Calculated properties

Compound; Symmetry; System; Theory; Remark; Result; experiment
Y2P; P4/nmm; -; PBEsol; -; "DOS within ~0.2 eV of EF 0.725 states/eV per atom; VRH shear modulus G 53.79 GPa; modulus of elasticity (Hill average) 131.6 GPa; elastic constant C11 136.6 GPa; elastic constant C12 48.28 GPa; elastic constant C13 38.91 GPa"; -
Zr6CN4O; C2; -; HSE06; -; cell volume per atom 12.1 A^3/atom; -
ZrPbAl2O6; R3; R3-ordered, unlike-pair fraction 50%; PBEsol; -; cell volume per atom 11.3 A^3/atom; -
Ag2SrBaSb2; P-3m1; -; vdW-DF-cx; doubtful: the gap is so narrow that the bands may be crossed or inverted; theoretical electronic band gap 0.03 eV; -
InKCl3; R-3; -; LDA; -; theoretical electronic band gap 2.11 eV; -
Al2In3N3P2; Cm; -; PET-OMat-S (machine-learned potential); -; "VRH shear modulus G 50.35 GPa; modulus of elasticity (Hill average) 129.5 GPa; Poisson's ratio νH in the Hill approximation 0.286; empirical-model Hv 7.602 GPa; aggregate compressional wave velocity VP 5.875 km/s; polycrystalline transverse sound velocity 3.215 km/s"; -
Mg4GeTeSe4; I4/m; -; N12; -; direction-averaged hole mass mh (harmonic mean) 0.134 m0; -
2H-NbS2; -; ε = +2% along [11-20], all other strain components zero; GFN1-xTB (tight binding); doubtful: this method may have relaxed the cell to another structure than the given one; "DOS within ~0.2 eV of EF 1.059 states/eV per atom; E_strain -17.02 meV per atom; uniaxial stress (tension positive) -1.472 GPa"; -
AgTi2; I4/mmm; uniaxially strained by -1.5% along [001]; r2SCAN; -; "DOS within ~0.2 eV of EF 0.525 states/eV per atom; Fermi-surface average of vF 3.950 10⁵ m/s; E_strain 0.399 meV per atom; uniaxial stress (tension positive) -0.841 GPa"; -
LaMg2Ba; Fm-3m; -; r2SCAN; -; ΔHf -0.01 eV per atom; -
FeCoPtNi; Pmmm; +0.5% biaxial strain in the (001) plane; EAM (force field); -; "E_strain 0.215 meV per atom; avg. in-plane stress (+ = tension) 0.573 GPa"; -
InPtNb; P-62m; -; r2SCAN; -; DOS within ~0.2 eV of EF 0.745 states/eV per atom; -
In2Mn2Ba; I4/mmm; -; PBEsol; -; ΔHf 0.20 eV per atom; -
MnTiTe4; C2/m; external pressure of 2 GPa; rev-vdW-DF2; -; total magnetic moment per atom 0.43 μ_B/atom; -
InK2H5; P4/mmm; -; r2SCAN; -; ΔHf -0.13 eV per atom; -
InNb3; Pm-3n; +2% biaxial strain in (001), no Poisson relaxation; PBEsol; -; "DOS within ~0.2 eV of EF 1.609 states/eV per atom; E_strain 15.03 meV per atom; avg. in-plane stress (+ = tension) 6.693 GPa"; -
GeSnC; Ima2; -; LDA; -; DOS within ~0.2 eV of EF 0.350 states/eV per atom; -
C10H8N6; P21; external pressure of 0.5 GPa; rVV10; -; cell volume per atom 9.7 A^3/atom; C10H8N6 (P21) at ambient pressure: volume = 10.59 Å³/atom (172 K, diffraction)
Ta5Sb; Cmmm; -; HISS+SOC; doubtful: it includes the strain energy of another functional's geometry; relative energy vs. the P2/m polymorph -0.87 meV per atom; -
Pb6Ba; Cmcm; -; HSEsol; -; cell volume per atom 35.6 A^3/atom; -
C6H2B2Cl2O4; P-1; external pressure of 6 GPa; DD-RSH-CAM; -; theoretical electronic band gap 5.22 eV; -
SnSeTe; C2/m; biaxially strained by +0.5% in the (100) plane; PBEsol; -; "lattice constant a 12.99 angstrom; unit-cell edge length b 4.079 angstrom; length of lattice vector c 7.120 angstrom; density ρ 6.562 g/cm3; mean NN distance 2.852 angstrom; shortest Te–neighbor distance in the first coordination shell 2.965 angstrom"; -
Y2TiCu6; P6/mmm; -; PBEsol+SOC; -; DOS within ~0.2 eV of EF 0.841 states/eV per atom; -
O2BrF; Cc; -; rev-vdW-DF2; -; cell volume per atom 16.2 A^3/atom; -